Simulation summary

monoclinic NaNiO$_{2}$, ε$_{biax}$ = -3.6% in the (001) plane
functional: DFT-LDA
density of states within about 0.2 eV of the Fermi level: 0.320 states/eV per atom
mean Fermi velocity: 1.435 10⁵ m/s
spin polarisation near the Fermi level: 81.26 %
largest spin moment on one atom: 0.693 μB
expt.: unstrained NaNiO2 (monoclinic Jahn-Teller distorted layered structure, C2/m): ordered moment 1 μB (powder, for Ni, neutron diffraction)

Pt$_{2}$CuAl$_{5}$ in Pm, ε$_{biax}$ = +3% in the (010) plane
functional: DFT (PBE)
density of states within about 0.2 eV of the Fermi level: 0.333 states/eV per atom

IrCo$_{7}$ in P$\bar{6}$m2, under biaxial strain of +3% in the (0001) plane, other dimensions fixed
functional: DFT (PBE)
density of states within about 0.2 eV of the Fermi level: 1.044 states/eV per atom
spin polarisation near the Fermi level: -39.02 %
largest spin moment on one atom: 1.711 μB

InBAsSb in R3m
functional: r2SCAN+D3(BJ)
density of states within about 0.2 eV of the Fermi level: 0.338 states/eV per atom
mean Fermi velocity: 8.153 10⁵ m/s

SnNb3C2Ge2 in P3m1
functional: SCAN
density of states within about 0.2 eV of the Fermi level: 0.685 states/eV per atom

TaMoN$_{2}$ in Imm2
functional: AM05
density of states within about 0.2 eV of the Fermi level: 0.348 states/eV per atom
mean Fermi velocity: 5.014 10⁵ m/s

Re$_2$S$_3$Te in #156
functional: DFT (PBEsol)
density of states within about 0.2 eV of the Fermi level: 0.748 states/eV per atom
spin polarisation near the Fermi level: 12.85 %
largest spin moment on one atom: 0.309 μB

VO$_{2}$(R)
functional: vdW-DF-cx
density of states within about 0.2 eV of the Fermi level: 0.506 states/eV per atom
spin polarisation near the Fermi level: 82.55 %
largest spin moment on one atom: 1.011 μB

hexagonal close-packed Ru, 5 GPa
functional: DFT (PBE)
density of states within about 0.2 eV of the Fermi level: 0.824 states/eV per atom
mean Fermi velocity: 6.400 10⁵ m/s

InSnO$_{3}$Br in Pmmm
functional: DFT (PBE)
remark: doubtful
density of states within about 0.2 eV of the Fermi level: 0.123 states/eV per atom

InAgB2C2 in P-3m1
functional: DFT-LDA
density of states within about 0.2 eV of the Fermi level: 0.177 states/eV per atom

MnAg in R-3m
functional: LDA (VWN)
remark: not the ground state
density of states within about 0.2 eV of the Fermi level: 0.928 states/eV per atom
mean Fermi velocity: 3.560 10⁵ m/s
spin polarisation near the Fermi level: -58.33 %
largest spin moment on one atom: 3.396 μB

ordered Ni$_{2}$Hf$_{0.5}$Zr$_{0.5}$Si$_{2}$ in Cmmm
functional: WC
density of states within about 0.2 eV of the Fermi level: 0.531 states/eV per atom

PbSnAs$_{2}$ in P$\bar{6}$m2
functional: rSCAN
remark: doubtful
density of states within about 0.2 eV of the Fermi level: 0.217 states/eV per atom

ordered NbTe$_{1.5}$Se$_{0.5}$, ultrathin sheet, same cell size and shape as Hf$_{2}$Te$_{3}$Se
functional: DFT-LDA
density of states within about 0.2 eV of the Fermi level: 1.033 states/eV per atom

PdNi$_{3}$Ge$_{4}$ in Pm, ε_[100] = -3%, uniaxial
functional: LAK
density of states within about 0.2 eV of the Fermi level: 0.293 states/eV per atom

In$_{4}$Se$_{3}$ in R$\bar{3}$m, same cell size and shape as Bi$_{4}$Se$_{3}$
functional: PW91
density of states within about 0.2 eV of the Fermi level: 0.431 states/eV per atom

TaNb$_{2}$N$_{3}$ in P$\bar{6}$m2, ε$_{biax}$ = -3% in the (0001) plane
functional: r2SCAN meta-GGA
density of states within about 0.2 eV of the Fermi level: 0.056 states/eV per atom
energy relative to the unstrained cell: 52.18 meV/atom
mean in-plane stress, positive in tension: -26.65 GPa

PtNi2Al3 in Fmm2, -1.2% uniaxial strain along [100]
functional: DFT (PBEsol)
density of states within about 0.2 eV of the Fermi level: 0.400 states/eV per atom
energy relative to the unstrained cell: 1.413 meV/atom
uniaxial stress, positive in tension: -2.705 GPa

ordered Sn$_{2}$Al$_{0.5}$In$_{0.5}$N in P$\bar{6}$m2
functional: DFT (PBEsol)
density of states within about 0.2 eV of the Fermi level: 0.392 states/eV per atom

Ti4AlGeC2 in P-6m2, +2.4% biaxial strain in the (0001) plane
functional: r2SCAN+rVV10
density of states within about 0.2 eV of the Fermi level: 0.375 states/eV per atom

Li$_{2}$CuAs in Fm$\bar{3}$m
functional: DFT-LDA
density of states within about 0.2 eV of the Fermi level: 0.295 states/eV per atom
mean Fermi velocity: 6.062 10⁵ m/s

ScVPt$_{2}$ in Amm2, same cell size and shape as ScTaPt$_{2}$
functional: AM05
density of states within about 0.2 eV of the Fermi level: 0.892 states/eV per atom
mean Fermi velocity: 2.276 10⁵ m/s
spin polarisation near the Fermi level: -8.54 %
largest spin moment on one atom: 0.587 μB

LuNi$_{2}$Si$_{2}$ in I4/mmm, under biaxial strain of -3% in the (001) plane, other dimensions fixed
functional: DFT-LDA
density of states within about 0.2 eV of the Fermi level: 0.635 states/eV per atom

WMo$_{2}$ in P$\bar{3}$m1, ε_[0001] = +1.5%, uniaxial
functional: LDA (VWN)
density of states within about 0.2 eV of the Fermi level: 0.572 states/eV per atom
mean Fermi velocity: 7.521 10⁵ m/s

hcp Ag, under biaxial strain of +1.5% in the (11$\bar{2}$0) plane, other dimensions fixed
functional: DFT (PBEsol)
density of states within about 0.2 eV of the Fermi level: 0.294 states/eV per atom
mean Fermi velocity: 12.88 10⁵ m/s
energy relative to the unstrained cell: 5.280 meV/atom
mean in-plane stress, positive in tension: 3.606 GPa

LaFeO3 in Imma
functional: TPSS
density of states within about 0.2 eV of the Fermi level: 0.513 states/eV per atom
spin polarisation near the Fermi level: -63.21 %
largest spin moment on one atom: 2.667 μB
expt.: LaFeO3 (orthorhombic perovskite, Pnma): ordered moment 4.6 μB (for Fe)

La2NiSiTe6 in P4/mmm
functional: PW91
density of states within about 0.2 eV of the Fermi level: 0.549 states/eV per atom

AlNbRu6 in P4/mmm, +3.6% biaxial strain in the (001) plane
functional: LDA+SOC
density of states within about 0.2 eV of the Fermi level: 1.437 states/eV per atom

HfWSe$_{2}$Te$_{2}$ in P3m1
functional: rVV10
density of states within about 0.2 eV of the Fermi level: 0.317 states/eV per atom

A15 Nb$_{3}$Pt, ε$_{biax}$ = +1% in the (001) plane
functional: optB88-vdW
density of states within about 0.2 eV of the Fermi level: 1.270 states/eV per atom

NiPt in P2, ε_[001] = -1.6%, uniaxial
functional: DFT (PBE)
density of states within about 0.2 eV of the Fermi level: 1.555 states/eV per atom
spin polarisation near the Fermi level: -57.33 %
largest spin moment on one atom: 0.804 μB
energy relative to the unstrained cell: 2.670 meV/atom
uniaxial stress, positive in tension: -3.970 GPa
expt.: unstrained Ni0.5Pt0.5 (alloy, Fm-3m): ordered moment 0.28 μB (for Ni, magnetic diffuse neutron scattering)